Calculated properties

r2SCAN predicts that the (3 1 -3) surface plane of Sn2AgCa2 (No. 12) has a workfunction of 3.67 eV. r²SCAN+rVV10 predicts that Sr2GaSnN (P21/m) has an E_form of -0.81 eV atom⁻¹. r²SCAN+U+rVV10 gives Bi2NiO6 (P42/mnm) a B0 of 160 GPa. In experiments on CsSbSe2 (P21/c), the volume is 35.65 Å³/atom (diffraction). r²SCAN+rVV10 gives CsSbSe2 (No. 14) a cell volume per atom of 35.2 Å^3/atom. HSE06 gives double perovskite CrFeLa2O6 (No. 14) a calculated band gap of 3.18 eV. r2SCAN gives MnNi4Zn3 (R-3m) a largest site-resolved magnetic moment of 3.66 μ_B, a saturation magnetization of 0.67 T, a spin polarization ratio at the Fermi energy (absolute value) of 22 % and a min(E_non-FM) − EFM of 28 meV per magnetic atom. r²SCAN+rVV10 predicts that Al4Nb2Tm (No. 139) has a cell volume per atom of 18.2 Å^3/atom. r2SCAN predicts that the (301) surface of tetragonal Mo5Si3 (I4/mcm) has a workfunction of 4.42 eV. r²SCAN+rVV10 gives the (3 1 0) surface plane of Al2SrTe4 (No. 125) a surface energy σ of 0.41 J m-2. r2SCAN gives Nb2HfScC4 (No. 166) a shear elastic modulus of 196 GPa and a modulus of elasticity of 469 GPa. r²SCAN, with faces that a learned potential relaxed and DFT didn't gives Bi2CdBa (No. 139) (face: (0 0 1)) an E_form of a 5 nm particle from MLFF-relaxed slabs not re-relaxed in DFT of -0.513 eV atom⁻¹. the study of a defect (r²SCAN, against HSE06's band edges) predicts that a vanadium substitutional on Zr in TaZrN3 (No. 62) has a defect formation energy at mid-gap under the most favorable growth conditions of 1.56 eV and a formation energy of the defect on its preferred site (Fermi level at midgap, most favourable chemical potentials) of 1.56 eV. r2SCAN predicts that ordered AgTe0.5S0.5 (No. 36) has a shear elastic modulus of 9 GPa and a modulus of elasticity of 26 GPa. r2SCAN predicts that L10-ordered GaMn has a cell volume per atom of 14.1 Å^3/atom. r2SCAN predicts that Pt2Hf3Mg (No. 26) has a B0 of 132 GPa. r2SCAN predicts that Pt3Pa (No. 194) has a shear elastic modulus of 62 GPa and a modulus of elasticity of 169 GPa.